HgZnSTe (P63mc) / HSE06 / calculated widest gap in the density of states around EF: 0.605 eV / calculated HOMO-LUMO gap: 0.605 eV
Na6Ca3Ge3SeBr17 (P1) / r²SCAN0 / calculated widest gap in the density of states around EF: 2.889 eV / calculated HOMO-LUMO gap: 2.074 eV / highest spin magnetic moment among all atomic sites: 0.265 Bohr magnetons
zinc-blende ZnS, Sn_Zn center, 1 in 16 / HSE06 / calculated widest gap in the density of states around EF: 1.885 eV / calculated HOMO-LUMO gap: 1.885 eV; vs measured: undoped ZnS (zincblende, F-43m): band gap 3.54 eV (300 K, direct)
wolframite-type MgWO4 (P2/c), La substituting for W, 1 in 8 / r²SCAN+rVV10 / calculated widest gap in the density of states around EF: 2.151 eV / calculated HOMO-LUMO gap: 0.567 eV; vs measured: undoped MgWO4 (wolframite, P2/c): band gap 4.06 eV (direct, optical absorption)
orthorhombic Ag₂HgSnS₂Se₂ (Fmm2), Si_Sn center, 1 in 4 / HSE06 / calculated widest gap in the density of states around EF: 0.783 eV / calculated HOMO-LUMO gap: 0.783 eV
monoclinic In₄Ga₃AlSb₈ (Pm) / r²SCANh / calculated widest gap in the density of states around EF: 0.567 eV / calculated HOMO-LUMO gap: 0.567 eV
wurtzite-stannite Cu₂ZnSiS₄, B_Si center, 1 in 4 / HSE06 / calculated widest gap in the density of states around EF: 2.655 eV / calculated HOMO-LUMO gap: 0.000 eV; vs measured: undoped Cu2ZnSiS4 (orthorhombic wurtz-stannite, Pmn21): optical gap 3.25 eV (optical band edge)
anatase TiO₂ (I4₁/amd), Rh_Ti center, 1 in 10 / r²SCAN+rVV10 (remark: doubtful: the run may have ended in a false, metastable or unconverged electronic or spin state) / calculated widest gap in the density of states around EF: 1.520 eV / calculated HOMO-LUMO gap: 0.000 eV; vs measured: undoped TiO2 (anatase, I41/amd): band gap 3.2 eV
WO2Cl2, S substituting for Cl in a sheet, 25% S / HISS (remark: doubtful) / calculated widest gap in the density of states around EF: 1.805 eV
monoclinic Be₂HgZnS₄ (Cm) / HSE06 / calculated widest gap in the density of states around EF: 2.801 eV / calculated HOMO-LUMO gap: 2.801 eV
orthorhombic Ga₆PAs₅ (Pmm2), Al_Ga center (site 3 of 4), 1 in 12 / GW (G0W0@HSE06) / calculated widest gap in the density of states around EF: 2.003 eV / calculated HOMO-LUMO gap: 2.003 eV
orthorhombic Ge₃Si (Pmc2₁) / r²SCAN0 / calculated widest gap in the density of states around EF: 1.461 eV / calculated HOMO-LUMO gap: 1.461 eV
orthorhombic InGaAl₂P₄ (Pmm2), neutral In_Ga center, 64-atom cell / GW (G0W0@PBE) / calculated widest gap in the density of states around EF: 1.853 eV / calculated HOMO-LUMO gap: 1.853 eV
Sr2SnO4 (Cmce), Ta substituting for Sn, 1 in 4 / HSE06 / calculated widest gap in the density of states around EF: 4.390 eV / calculated HOMO-LUMO gap: 0.000 eV; vs measured: undoped Sr2SnO4 (Cmce): optical gap 4.6 eV (roughly, at an unstated temperature, by optical absorption)
orthorhombic Ga₅Al₃Sb₈ (Amm2), B_Al center (site 2 of 2), 1 in 6 / HSE06 / calculated widest gap in the density of states around EF: 0.866 eV / calculated HOMO-LUMO gap: 0.866 eV
AsS₂, neutral V_S center (next to 1 S) in a sheet, 30-atom cell / HISS / calculated widest gap in the density of states around EF: 2.808 eV / calculated HOMO-LUMO gap: 2.808 eV